DFT results

* NaCuCdS2 (space group P3m1), at 1.5 GPa: TASK mean electron effective mass 0.27 electron masses
* Nb2ReSe8W (space group #25): r2SCAN+D3(BJ) formation energy -0.78 eV per atom
* B2Pd3Yb (space group #191): HSE06 hybrid DFT density of states within about 0.2 eV of the Fermi level 0.242 states/eV per atom
* As7BiS12 (space group #6): r2SCAN+D3(BJ) calculated smallest direct gap 1.178 eV
* AlCu3Pt4 (space group #139): HSE06 hybrid DFT (remark: doubtful: it includes the strain energy of another functional's geometry) formation energy -0.55 eV per atom
* C18H8Se4 (space group #14), constrained to the C18H8S4 lattice: DFT-LDA hole mass (harmonic mean over directions) 1.098 m_e
* Y4SnSbS2 (space group P2/m): r2SCAN+SOC density of states within about 0.2 eV of the Fermi level 0.292 states/eV per atom
* LaAlPAs (space group Cm): B1WC calculated smallest direct gap 0.814 eV, median energy of the optical transitions 4.069 eV
* ordered Mg0.5Zn0.5LaIn (space group #71): PET-MAD-S 1.6 (machine-learned potential) shear modulus (Hill average) 17.46 GPa, Young's modulus (Hill average) 47.25 GPa, Poisson's ratio (Hill average) 0.353, longitudinal speed of sound in a polycrystal 3.539 km/s, transverse speed of sound in a polycrystal 1.688 km/s, elastic Debye temperature 188.5 K
* AlC2SeTi4 (space group #187): PET-MAD-S 1.6 (machine-learned potential) formation energy -1.00 eV per atom
* Li3N (space group P6/mmm), -1% biaxial strain in the (0001) plane: r2SCAN+D4 lowest optical phonon at the zone centre (negative if imaginary) -73.97 cm⁻¹, mean electronic relative permittivity 5.114, long-wavelength refractive index (mean over directions) 2.261 [observed: unstrained Li3N (P6/mmm): refractive index 2.12 (at 589 nm, only one index listed)]
* BiLaO6Sn2 (space group #148), uniaxial ε_[11-20] = +1.5%, ε_⊥ = 0: optB88-vdW mean electron effective mass 0.70 electron masses
* Ru2V3 (space group #123), -1% isotropic strain within the (110) plane: MVS density of states within about 0.2 eV of the Fermi level 1.072 states/eV per atom
* ordered Mg0.4Zn0.6S0.8Se0.2 (space group #44): HSE06 hybrid DFT calculated smallest direct gap 3.387 eV
* Co6Ge4Pd (space group #156): SevenNet-0 (machine-learned potential) bulk modulus 120 GPa
* rock-salt YSe (space group Fm-3m): v2-sregTM density of states within about 0.2 eV of the Fermi level 0.505 states/eV per atom, mean Fermi velocity 8.305 10⁵ m/s
* Ta3W4 (space group #139): PET-OMat-S (machine-learned potential) bulk modulus 245 GPa
* C18H14N2S4 (space group P21/c), -0.5% biaxial strain in the (100) plane: PET-OMAD-S+D3(BJ) (machine-learned potential) volume 10.5 Å³ per atom [observed: unstrained C18H14N2S4 (P21/c): volume 11.28 Å³/atom (295 K, diffraction)]
* Cs2PbTe2 (space group #72), -2.4% isotropic strain within the (001) plane: r2SCAN+rVV10 calculated band gap 1.89 eV
* C2La (space group #225): DFT-LDA density of states within about 0.2 eV of the Fermi level 0.917 states/eV per atom, mean Fermi velocity 4.938 10⁵ m/s
* Ni4Ta3 (space group #139), +1% uniaxial strain parallel to [100]: EAM (force field) volume 13.5 Å³ per atom
* Hg5STe5Zn (space group #156): r2SCAN meta-GGA formation energy -0.23 eV per atom
* Au4Ti (space group #87): PBEsol+DMFT largest lasting moment of a d shell in the paramagnet 0.356 μB, largest instantaneous moment of a d shell 1.686 μB, mass enhancement of the quasiparticles 1.303
* SnSSe (space group R3m), on the lattice of WSSe: SCAN+rVV10 density of states within about 0.2 eV of the Fermi level 0.377 states/eV per atom